## C7H13N3O3 (P2_1)
r2SCAN+rVV10 results
E_form: -0.4 eV/atom

## RuMg2Ge (P6_3/mmc)
r2SCAN results
volume per atom: 17 A^3/atom

## TcPaPO (P4/nmm)
r2SCAN results
EFG tensor eigenvalue V_zz for Tc: 8.24 ×10²¹ V/m²
η of the EFG at Tc: 0.00
size of the Tc NMR quadrupolar coupling C_Q: 25.7 MHz
max. NQR freq. (Tc): 4.28 MHz
EFG tensor eigenvalue V_zz for P: -1.37 ×10²¹ V/m²
η of the EFG at P: 0.00

## PbSe (Cmcm)
r2SCAN+rVV10 results
volume per atom: 28 A^3/atom
observed: PbSe (Fm-3m): volume 28.71 Å³/atom (diffraction)